DFT results

* Sb2Se2Te (space group R3m), sheet, 1 layer: PBEsol+D3(BJ) (remark: doubtful) E_vac − E_VBM 5.58 eV
* Al2NP (space group #156), (11-20) slab, 3.5 Å thick film: DFT-LDA E_vac − E_VBM 5.86 eV
* HfZr2S6 (space group #12), freestanding sheet, 1 ML: HSE06@PBE E_vac − E_VBM 6.91 eV
* chalcopyrite CuGaSe2, (110) slab, 3.9 Å thick film: GGA-PBE E_vac − E_VBM 5.44 eV
* wurtzite ZnSe (space group #186), (11-20) slab, 7.9 Å thick film: GGA-PBEsol E_vac − E_VBM 5.86 eV; vs experiment: ZnSe (phase not stated): ionisation energy = 6.82 eV (photothreshold)
* Cu2O (space group #224), (111) slab, 7.5 Å thick film: DFT-LDA E_vac − E_VBM 5.26 eV; vs experiment: ionisation energy = 5.78 eV ((111) face, 90 K, 6 eV laser photoemission)
* ordered Sn0.5Ge0.5 (space group #156), (11-20) slab, 4.3 Å film with H-terminated surfaces: GGA-PBEsol E_vac − E_VBM 4.92 eV
* TiCrBr2Cl4, freestanding sheet: GGA-PBEsol E_vac − E_VBM 5.06 eV
* HfO2 (space group #137), (100) slab, 3.6 Å thick film: GGA-PBE E_vac − E_VBM 6.06 eV
* ordered InSe0.5S0.5 (space group #164), freestanding sheet, 4-layer: PBE+D3(BJ) E_vac − E_VBM 5.56 eV
* GaAlNP (space group #156), (11-20) slab, 3.5 Å thick film: GGA-PBEsol E_vac − E_VBM 5.70 eV
* WSeTe, freestanding sheet: HSE06 hybrid DFT E_vac − E_VBM 5.17 eV
* alpha-GeSe, freestanding sheet, 1 ML: r2SCAN+rVV10 E_vac − E_VBM 4.84 eV; vs experiment: GeSe (orthorhombic (GeS-type, Pnma)): ionisation energy = 5.47 eV (photoemission)
* In4AlP2As3 (space group #119), (100) slab, 4.2 Å thick film: r2SCAN+D3(BJ) E_vac − E_VBM 5.44 eV
* In2GaAlP4 (space group Cm), (010) surface, 10.0 Å film: GGA-PBEsol E_vac − E_VBM 5.39 eV
* Ga5AlP6 (space group #8), (010) slab, 17.3 Å thick film: GGA-PBE E_vac − E_VBM 5.40 eV
* Mg2HgZn2Te5 (space group #160), (11-20) slab, 6.8 Å thick film: PBEsol+D3(BJ) E_vac − E_VBM 5.20 eV
* ordered Cd0.25Zn0.75O (space group #8), (010) slab, 5.0 Å thick film: GGA-PBEsol E_vac − E_VBM 5.95 eV
* HfZrO4 (space group Pmmn), (010) surface, 7.2 Å film: HSE06@PBE E_vac − E_VBM 7.17 eV
* sphalerite ZnTe, (110) slab, 13.1 Å thick film: GGA-PBEsol E_vac − E_VBM 5.23 eV; vs experiment: ionisation energy = 5.76 eV ((110) face)
* β-Ge3N4, (0001) slab, 4.7 Å thick film: GGA-PBEsol E_vac − E_VBM 6.00 eV
* BiSb3Te6 (space group #6), freestanding sheet, 2-layer: PBE+D3(BJ) E_vac − E_VBM 4.74 eV
* CdSiNSb (space group P3m1), (11-20) surface, 5.9 Å film: HSE06 hybrid DFT E_vac − E_VBM 5.36 eV
* Sn2Si3C2Ge3 (space group #160), (11-20) slab, 3.7 Å thick film: r2SCAN meta-GGA E_vac − E_VBM 4.70 eV
* AlB2N3 (space group #119), (100) slab, 6.8 Å thick film: PBEsol+D3 E_vac − E_VBM 5.41 eV
* LiH (space group #225), (001) slab, 22.1 Å thick film: PBEsol+D3(BJ) E_vac − E_VBM 3.86 eV
* In4Al3GaSe4Te4, freestanding sheet: PBE0@PBE (remark: doubtful) E_vac − E_VBM 5.75 eV
* InGaAl2N4 (space group Cm), (010) surface, 6.5 Å film: PBE0@PBE E_vac − E_VBM 6.81 eV
* ordered Si0.5Ge0.25Sn0.25 (space group #160), (11-20) slab, 4.1 Å film with H-terminated surfaces: GGA-PBEsol E_vac − E_VBM 5.03 eV
* Si3Ge (space group Cc), (010) surface, 6.7 Å film, hydrogen-capped: GGA-PBEsol E_vac − E_VBM 4.24 eV
* PbCdTe2 (space group #166), (11-20) slab, 4.5 Å thick film: GGA-PBE E_vac − E_VBM 4.94 eV
* InGa4Sb5 (space group R3m), (11-20) surface, 4.4 Å film: GGA-PBE E_vac − E_VBM 4.83 eV